Computed values

[HSE06] TiRuCuSn (space group I-4m2) (remark: doubtful: it includes the strain energy of another functional's geometry): formation energy = -0.3 eV atom⁻¹
[PBEsol+D3] AgIn₂AsS₂ (space group I-4m2): V/N = 25 Å³/atom
[r²SCAN] ordered W₀.₇₅Mo₀.₂₅N (space group Pm) (remark: doubtful): electron-phonon coupling constant λ = 1.557, 300 K electron mean free path = 1.460 nm
[optB88-vdW] HfCuGeSi (space group P4/nmm): mean density of states in a window of roughly ±0.2 eV centred on EF = 0.414 states/eV per atom
[MS1] Ti₃Co₂Cu (space group P-3m1): magnetic moment per atom = 0.2 μ_B/atom
[rMGGAC] CsAlSi (space group P6₃/mmc): electron effective mass = 0.25 mₑ
[r²SCAN] PtAu₅ (space group Cmmm), -2.4% biaxial strain in the (100) plane: mean density of states in a window of roughly ±0.2 eV centred on EF = 0.260 states/eV per atom, strain energy per atom = 9.239 meV/atom, mean in-plane stress σ∥ (positive = tensile) = -4.019 GPa
[PBEsol] ordered Mg₂Sn₀.₅Ge₀.₅ (space group P4/mmm): V/N = 23 Å³/atom
[MACE-MPA-0 (machine-learned potential)] HfZr3C (space group Pm-3m): compression modulus = 118 GPa
[LDA (VWN)] Li₂TeI₆ (space group P-31m): theoretical minimum direct band gap = 1.950 eV
[PBEsol] Ba3La (space group I4/mmm): stiffness matrix element C13 = 8.58 GPa, stiffness matrix element C33 = 17.05 GPa, stiffness matrix element C44 = 13.68 GPa, VRH Poisson's ratio = 0.200, speed of sound (longitudinal, polycrystalline) = 2.189 km/s, shear sound speed (polycrystalline) = 1.340 km/s
[DD-PBE0] ZnTiN2 (space group I-42d), +2.25% shear strain between [001] and [100]: theoretical minimum direct band gap = 3.549 eV
[PBEsol] Li₂CdSiSe₄ (space group I-4), -2.4% uniaxial strain along [100], other dimensions held: lowest zone-centre optic mode frequency (negative when imaginary) = 49.57 cm^-1
[HISS+SOC] MoPtZn (space group P4mm): V/N = 15 Å³/atom
[MACE-MPA-0 (machine-learned potential)] Al4As3Bi (space group P-43m): V/N = 25 Å³/atom
[HSE06] SnTiGe₂Te₂ (space group P4mm), -1.2% uniaxial strain along [001]: theoretical E_gap = 0.0 eV
[PBEsol] TaRhAuMn (space group I-4m2): density = 15.03 g/cm3, mean nearest-neighbour (NN) spacing = 2.732 angstrom, lattice parameter a = 3.863 angstrom, c lattice constant = 7.932 angstrom, ⟨dNN⟩ (Au site, 12-fold coordination) = 2.756 angstrom
[r²SCAN+D3(BJ)] Sb₂OS₂ (space group Cmc2₁) (remark: doubtful: it relaxed to a cell whose proportions differ from the given one's by over 8%): formation energy = -0.6 eV atom⁻¹
[HSE06] Cs₄AgI₃ (space group Cmmm), at 2 GPa: V/N = 50 Å³/atom
[vdW-DF-C09] BI₃ (space group P6₃/m): theoretical minimum direct band gap = 2.571 eV
[PBEsol] RhAg5 (space group P4/mmm): magnetic moment per atom = 0.1 μ_B/atom
[r²SCAN] L12 TiAl₃, +4.5% shear strain between [110] and [001]: mean density of states in a window of roughly ±0.2 eV centred on EF = 0.553 states/eV per atom, average vF = 5.277 10⁵ m/s, strain energy per atom = 8.716 meV/atom, τ = 4.041 GPa
[RPA@r²SCAN] CsK2I3 (space group P-3m1): formation energy = -1.9 eV atom⁻¹
[PBEsol] Sr2In2O5 (space group P4/mmm) (remark: doubtful: the gap is so narrow that the bands may be inverted): electron effective mass = 0.18 mₑ
[LDA] Rb₂ZnCl₄ (space group I4/mmm) (remark: without LO-TO splitting): highest-frequency Γ mode without LO–TO splitting = 249 cm^-1
[SevenNet-0 (machine-learned potential)] V₂CSn (space group R-3m): V/N = 13 Å³/atom
[revTPSS] MgTeO4 (space group I-4): V/N = 22 Å³/atom
[WC] Mg₂ScZrAu₂Ag₂ (space group P-4m2): theoretical E_gap = 0.0 eV
[PBEsol] BaSr₂Al₂MoO₉ (space group P-3m1): compression modulus = 166 GPa
[OFR2] Sc₃ZrO (space group Pm-3m): formation energy = -1.1 eV atom⁻¹
[AM05] Sc₃Ir₃Rh₃Al₂Ga (space group Imm2) (remark: doubtful: it includes the strain energy of another functional's geometry): energy relative to the composition-weighted average of ScIrRhGa and ScIrRhAl in their F-43m forms = -0.804 meV/atom
[HSE06] Sr₂PbO₄ (space group P2₁/m), at 4 GPa: theoretical E_gap = 3.1 eV; vs experiment: Sr2PbO4 (orthorhombic Pbam) at ambient pressure: band gap 1.75 eV (powder, 300 K, UV-Vis diffuse reflectance)